Calculated properties

Calculations on MgZn2O3 (P-3m1) (12 GPa) with rigid-ion Morse (force field) yield a volume of 9 A^3/atom.
With SevenNet-l3i5 (machine-learned potential), we obtain for Pb4Sn2Bi2O13 (Imm2) a volume of 16 A^3/atom.
Calculations on 1T-PdSe2 (3 GPa) with DFT (PBE) yield a DOS near E_F (about ±0.2 eV) of 0.417 states/eV per atom and an average Fermi velocity of 5.899 10⁵ m/s.
With DFT (PBE), we obtain for ZrSn3S8 (R-3m) a volume of 24 A^3/atom.
With DFT (PBEsol), we obtain for Pt4GeSi3 (Cm) a DOS near E_F (about ±0.4 eV) of 0.247 states/eV per atom.
With PET-OMat-S (machine-learned potential), we obtain for NdRh3C (Pm-3m) ((001) biaxial strain, ε = -1.5%) a volume of 15 A^3/atom.
With DFT (PBEsol), we obtain for FeCoPtNi (Pmmm) a formation energy from the elements of -0.1 eV/atom.
Calculations on vacancy-ordered double perovskite Rb2SeBr6 with DFT (PBEsol) yield a computed VBM–CBM gap of 1.6 eV.
With PET-OMat-S (machine-learned potential), we obtain for PbSn (F-43m) (remark: without LO-TO splitting) a top zone-centre optical mode of 134 cm-1.
Calculations on Zn2PCl (P3m1) ((0001) biaxial strain, ε = -2.4%) with PBE+D3(BJ) yield an E_strain of 11.55 meV atom⁻¹ and an average in-plane normal stress (+ tensile, − compressive) of -3.607 GPa.
Calculations on V3S4 (P6_3/m) (under uniaxial strain of +0.8% in the [11-20] direction) with DFT (r2SCAN) yield a cell parameter along the c axis of 3.239 Å, a D_calc of 4.019 g/cm^3, a ⟨d_NN⟩ of 2.334 Å, a minimum first-shell coordination distance d_min of S of 2.315 Å, a longest S bond length in the first coordination shell of 2.547 Å and an average lateral strain of -0.199 %. As measured, unstrained V3S4 (P63/m) has a = 9.104, c = 3.297 Å (170 K, diffraction).
Calculations on CsBa2PI2 (P-6m2) with DFT-LDA yield a lowest ω_opt(Γ) (< 0 if imaginary) of 39.21 cm-1.
With PET-MAD-S 1.6 (machine-learned potential), we obtain for Nb3CrN4 (Imm2) (12 GPa) a volume of 10 A^3/atom.
With GW (G0W0@PBE), we obtain for rock-salt AgBr (1 GPa) a computed minimum direct band gap of 3.749 eV. When AgBr (phase not stated) at ambient pressure is measured, the smallest direct gap is 4.44 eV (4.2 K, exciton peak plus binding energy, optical absorption).
Calculations on Fe2P (Fm-3m) with DFT (PBEsol) yield a magnetic moment of 0.7 μB per atom. In the lab, Fe2P (P-62m) shows a saturation moment per atom of 0.98 μB (single crystal, 4.2 K, magnetization along the principal axes).
Calculations on MgZn2S2Se (P3m1) ((0001) biaxial strain, ε = +1.5%) with DFT (PBE) yield a volume of 23 A^3/atom.